## cubic HfO2
PBEsol+SOC results
mean atomic volume: 10.5 Å^3/atom
experimental value: volume 11.15 Å³/atom (diffraction)

## PtSi in Pm-3m
PBEsol results
mean atomic volume: 14.2 Å^3/atom
experimental value: PtSi (Pnma): volume 14.79 Å³/atom (diffraction)